Within PBE+D3(BJ), a neutral vacant tellurium site (site 6 of 6) in monoclinic BiSb3Te6 (Cm) (supercell size: 30 atoms) is found to have a theoretical E_gap (HOMO-LUMO) of 0.173 eV and a theoretical largest energy gap near the Fermi level of 0.218 eV. Measurements on undoped BiSb3Te6 (alloy, R-3m) find a band gap of 0.17 eV (FTIR absorption edge). Within DFT (PBE), Y2Sc3N5 (Immm) is found to have a theoretical E_gap (HOMO-LUMO) of 0.044 eV.